DFT-PBE run on FeSb [P63/mmc], (11-20) surface, 4.0 Å film finished: vacuum work function = 4.33 eV
DFT-PBE run on A15 V₃Sn [No. 223] finished: cell volume per atom = 15.3 Å^3/atom; vs lab value: volume 15.44 Å³/atom (diffraction)
DFT-PBE run on Ga₅Al₂As₃Sb₄ [No. 160] finished: formation enthalpy = -0.22 eV atom⁻¹
DFT-PBEsol run on TaWMo [No. 107] finished: cell volume per atom = 16.1 Å^3/atom
DFT (LDA) run on AuCuSb (010) surface [No. 25], 10.5 Å film finished: DOS within ~0.2 eV of EF = 0.339 states/eV per atom
DFT-PBE run on CdSnTe₂ (112̄0) surface [No. 166], 6.7 Å film finished: DOS within ~0.2 eV of EF = 0.337 states/eV per atom
WC run on Cu₂TlSe₂ [No. 139] (remark: doubtful: it includes the strain energy of another functional's geometry) finished: formation enthalpy = -0.23 eV atom⁻¹; vs lab value: formation enthalpy -118.6 kJ/mol (298 K, EMF of cells with a Cu+ solid electrolyte)
DFT-PBE run on VMoNi₄ [No. 12] finished: lattice constant a = 4.451 Å, unit-cell parameter b = 7.658 Å, lattice constant c = 4.449 Å, theoretical density = 8.866 g/cm3, mean nearest-neighbour distance = 2.537 Å, lattice parameter β (conventional cell) = 109.4 degrees
DFT (LDA) run on Ni3Sn2Sb2 [C2/m], (001) surface, 15.3 Å film finished: surface energy = 0.95 J m⁻²
DFT (LDA) run on epsilon-MoO₃ finished: calculated electronic band gap = 1.71 eV; vs lab value: MoO3 (orthorhombic alpha-MoO3, Pnma): band gap 3.2 eV
DFT (LDA) run on CsAsF₆ (112̄0) surface [No. 148], 3.7 Å film finished: ionisation energy = 9.36 eV
DFT (r2SCAN) run on SnO2 [I4/m], (100) surface, 16.2 Å film finished: electron affinity = 6.52 eV; vs lab value: SnO2 (P42/mnm): electron affinity 4.8 eV
PET-OMAD-S (machine-learned potential) run on AuCu₂Sn [No. 40] finished: B0 = 108 GPa
DFT-PBEsol run on InTe (110) surface [No. 12], 12.4 Å film finished: mean nearest-neighbour distance = 2.899 Å, height difference between the highest and lowest nuclei in the film = 11.73 Å, closest atom–atom distance = 2.884 Å
DFT-PBEsol run on Sn₂Ge₂S₅Se₃ [No. 8] finished: cell volume per atom = 22.3 Å^3/atom
DFT-PBEsol run on Ni₂GeSi (010) surface [No. 26], 16.9 Å film finished: vacuum work function = 4.47 eV